## tetragonal CaHf2Pt2 in I4/mmm, No. 139
r²SCAN results
density of states within about 0.2 eV of the Fermi level: 0.478 states/eV per atom

## Sc2AlGaW2O12 in P-3
HSE06 results
calculated band gap: 3.7 eV

## rhombohedral WSSe in R3m, No. 160
r2SCAN+D3(BJ) results
lattice constant a: 3.235 Å
lattice constant c: 19.02 Å
density: 8.522 g/cm³
mean distance to the nearest neighbour: 2.449 Å
shortest distance from Se to its first shell of neighbours: 2.525 Å
longest distance from Se to its first shell of neighbours: 2.525 Å

## rhombohedral CrCl3 (chromium trichloride) in R-3c, No. 167, on the lattice of MoCl3
HSE06 results
calculated smallest direct gap: 2.974 eV
largest spin moment on one atom: 2.914 μB
expt.: unstrained CrCl3 (monoclinic layered, C2/m): optical gap = 3.1 eV (optical transmission); unstrained CrCl3 (vacancy-ordered CdCl2 type): ordered moment = 3 μB (for Cr)

## SrCa3Pb6Ga2 in R3m
LDA results
energy of formation: -0.3 eV per atom

## triclinic CaGe2O5 in P-1, No. 2
HSE06+BSE results
refractive index at 589 nm with excitons: 1.899

## tetragonal MgIrGa in I4mm, No. 107, -1% biaxial strain in the (001) plane
HSE06 results
lowest optical phonon at the zone centre (negative if imaginary): 178.3 cm⁻¹

## monoclinic YScSeS in Cm, No. 8
r²SCAN results
energy of formation: -2.1 eV per atom

## NbMoSeTe3 in P3m1, +3% biaxial strain in the (0001) plane, other dimensions held
rVV10 results
spin polarisation near the Fermi level: -35.62 %
largest spin moment on one atom: 0.451 μB
energy relative to the unstrained cell: 19.25 meV/atom
mean in-plane stress, positive in tension: 3.734 GPa

## WMo3Se8 in P-6m2, -0.75% uniaxial strain along [11-20]
rVV10 results
calculated band gap: 0.8 eV

## monoclinic Li3AgSn2O6 in P2_1, No. 4
r²SCAN results
density: 4.731 g/cm³
mean distance to the nearest neighbour: 1.988 Å
lattice constant a: 6.629 Å
lattice constant b: 4.642 Å
lattice constant c: 10.54 Å
β of the conventional cell: 91.01 °

## tetragonal Cs2AuH5 in I4mm, No. 107
PBEsol+D3 results
energy of formation: -0.3 eV per atom

## cubic TiIrZnAl in F-43m, No. 216
PBEsol results
bulk modulus: 184 GPa

## tetragonal BaSrCa2As2O in I4mm, No. 107
MS2 results
energy of formation: -1.8 eV per atom

## YScHf2Ag2 in P-1
r²SCAN results
mean distance from Y to its 12 nearest neighbours: 3.184 Å

## FeIr3 in P4/mmm, +2.25% biaxial strain in the (001) plane
PBEsol results
net moment: 0.0 μB per atom

## AlGa3P2As2 in P3m1, at 4 GPa
r2SCANh results
calculated band gap: 1.8 eV

## tetragonal Sc3Co2Ga in P4/mmm, No. 123, -1.2% uniaxial strain along [001]
HSE06 results
density of states within about 0.2 eV of the Fermi level: 0.336 states/eV per atom
spin polarisation near the Fermi level: 30.45 %
largest spin moment on one atom: 1.654 μB
energy relative to the unstrained cell: 1.174 meV/atom
uniaxial stress, positive in tension: -1.671 GPa

## AlB2-type ScB2 in P6/mmm
RPA@r2SCAN results
energy of formation: -0.9 eV per atom
expt.: formation enthalpy = -63.3 kcal/mol (298 K)

## hexagonal YO (yttrium(II) oxide) in P6_3/mmc, No. 194
HSE06 results
density of states within about 0.2 eV of the Fermi level: 0.296 states/eV per atom

## MgCN2 in R-3m, -0.8% uniaxial strain along [11-20]
PBEsol results
energy relative to the unstrained cell: 0.309 meV/atom
uniaxial stress, positive in tension: -0.974 GPa

## cubic TaFeNiAl in F-43m, No. 216, on the lattice of TaFeIrAl
HSE06 results
net moment: 0.5 μB per atom

## rhombohedral Zn2GaAl3O8 in R-3m, No. 166, +1.2% biaxial strain in the (0001) plane
HSE06+BSE results
refractive index at 589 nm with excitons: 1.891

## BaMgPd2Zn2 in P-3m1, +0.5% biaxial strain in the (11-20) plane
PET-OMat-S (machine-learned potential) results
volume: 22 Å³ per atom